Calculated properties

Q: What does r2SCAN for the defects, against the other code's G0W0 band edges give for barium magnesium tantalate (space group P-3m1)?
A: The p-type pinning energy E_pin(p) − E_VBM(G₀W₀) is 1.52 eV and the n-type doping limit below the G0W0 CBM is 0.21 eV.

Q: What does r2SCAN+D4 give for ordered Sb2Te1.5Se1.5 (space group Cm)?
A: The magnetic moment per atom is 0.00 Bohr magnetons per atom.

Task: estimate the DFT (r2SCAN) result for the He interstitial in GaLa2Ni (space group P21/m).
Answer: E_bind (single He interstitial) -1.11 eV, volume occupied by a single inserted He atom 8.7 Å3 and change in total magnetization of the cell upon insertion of one He atom 0.00 μB

Q: What does r2SCANh give for a neutral O vacancy defect in AuO6Sm3 (space group P-1) (remark: 4f moments left out)?
A: The change in total cell magnetization due to one vacancy is 0.00 μB.

Task: estimate the r2SCAN+rVV10 result for the BeHgSe2(102) surface (space group I-42d).
Answer: VBM depth below vacuum 5.94 eV

Measurements on GaSb (phase not stated) find a shear modulus of 34.2 GPa (isotropic average). Measurements on GaSb (zincblende, F-43m) find a Young's modulus of 88 GPa (isotropic polycrystal average).
Q: What does r2SCAN+rVV10 give for GaSb (space group I4/mmm)?
A: The G-modulus is 21 GPa and the Young modulus is 57 GPa.

Task: estimate the DFT (r2SCAN) result for La2Ni3Ga5 (space group Ibam) (remark: the magnetic order is undecided).
Answer: magnetic moment per atom 0.03 Bohr magnetons per atom

Q: What does r2SCANh give for a neutral N vacancy in Sr(N3)2 (space group Fddd)?
A: The change in total cell magnetization due to one vacancy is 1 μB.

Task: estimate the the study of a defect (r2SCAN, against HSE06's band edges, with one trapped carrier's self-interaction removed) result for an Al substitutional on Si in 24R-silicon carbide (space group R3m).
Answer: ΔHf of the defect at EF = E_VBM + Eg/2 in its most favorable growth limit 0.87 eV

Task: estimate the DFT (r2SCAN) result for a dilute Co impurity in CHfNb (space group Pmn21).
Answer: enthalpy of solution of Co 2.03 eV, enthalpy of dissolution per Co atom at saturation 2.43 eV and volume change per Co solute atom 9.8 Å3

Task: estimate the DFT (r2SCAN) result for the Ga4Pt4Rb(110) surface (space group I4/m).
Answer: electron work function 2.66 eV

Q: What does hybrid DFT (HSE06) give for BaV2O6 (space group C222)?
A: The calculated bandgap is 4.35 eV.

Q: What does DFT (r2SCAN) give for the barium thiosilicate(011) surface (space group P21/m)?
A: The specific surface energy is 0.33 J/m².

Q: What does DFT (r2SCAN) give for the Ag17Pt9Si(10-11) surface (space group R3m)?
A: The specific surface energy is 1.11 J/m².

Task: estimate the DFT (r2SCAN) result for MgAg4In (space group C2/m).
Answer: magnetic moment per atom 0.00 Bohr magnetons per atom

Q: What does DFT (r2SCAN) give for σ-Ta2Al (space group P42/mnm)?
A: The mean atomic volume is 17.0 A^3/atom.

Measurements on Cu3AsS4 (Pmn21) find a formation enthalpy of -172.2 kJ/mol (powder, 298 K, EMF).
Q: What does DFT (r2SCAN) give for Cu3AsS4 (space group P-43m)?
A: The enthalpy of formation is -0.27 eV atom⁻¹.

Task: estimate the DFT (r2SCAN) result for the (110) surface of cubic BaTiO3 (space group Pm-3m).
Answer: specific surface energy 1.17 J/m²

Task: estimate the DFT (r2SCAN) result for U2Ir3Al (space group R-3m).
Answer: G-modulus 82 GPa and Young modulus 216 GPa

Task: estimate the the study of a defect (r2SCAN, against HSE06's band edges) result for an Al substitutional on Ti in O5Sc2Ti (space group Cmc21).
Answer: ΔHf of the defect at EF = E_VBM + Eg/2 in its most favorable growth limit 0.86 eV

Task: estimate the r2SCAN+rVV10 result for Pb3TiO6 (space group Cmc21).
Answer: magnetic moment per atom 0.00 Bohr magnetons per atom

Q: What does r2SCAN+rVV10 give for LiGeSbTe3 (space group P3m1)?
A: The G-modulus is 22 GPa and the Young modulus is 56 GPa.

Q: What does DFT (r2SCAN) give for Sr2GdRuO6 (space group P21/c)?
A: The magnetic moment per atom is 0.00 Bohr magnetons per atom.

Q: What does r2SCANh give for MgNb8O32Y7 (space group P1)?
A: The magnetic moment per atom is 0.02 Bohr magnetons per atom.

Task: estimate the DFT (r2SCAN) result for CaGa3LaOS6 (space group P21).
Answer: magnetic moment per atom 0.00 Bohr magnetons per atom

Task: estimate the DFT (r2SCAN) result for the Ge4Hf4Ni(20-1) surface (space group C2/m) (spin-restricted).
Answer: electron work function 4.43 eV

Task: estimate the r2SCAN+rVV10 result for a neutral Cd vacancy defect in CdHgMg2Se4 (space group I-42m).
Answer: change in total cell magnetization due to one vacancy 0.00 μB

Task: estimate the the study of a defect in DD-RSH-CAM (on r2SCAN+rVV10's structures) result for the Co interstitial in ordered Sb2Se2.625S0.375 (space group P-1).
Answer: donor ionisation energy EC − ED calculated with DD-RSH-CAM 0.22 eV and deepest defect level from the nearest band edge (DD-RSH-CAM) 0.41 eV

Task: estimate the DFT (r2SCAN) result for Sc2Mg2C (space group R-3m).
Answer: elongation of the Wulff shape 1, particle flatness (Wulff model) 1.22, Wulff area fraction of the main facet family 44 %, Wulff-averaged surface energy 0.98 J/m², energy of formation of a 5 nm nanocrystal -0.193 eV atom⁻¹ and degree of sphericity of the equilibrium crystal habit 0.90

Q: What does DFT (r2SCAN) give for zinc orthostannate (space group P4122)?
A: The mean atomic volume is 11.6 A^3/atom.

Q: What does DFT (r2SCAN) give for the Al7Au4Y3(20-3) surface (space group C2/m)?
A: The electron work function is 3.70 eV.

Q: What does DFT (r2SCAN) give for the Ge2NiSc3(101) surface (space group Pnma) (remark: on (101), next to Sc)?
A: The r2SCAN dissociative adsorption energy of H2 (adjacent fragments) is -1.36 eV.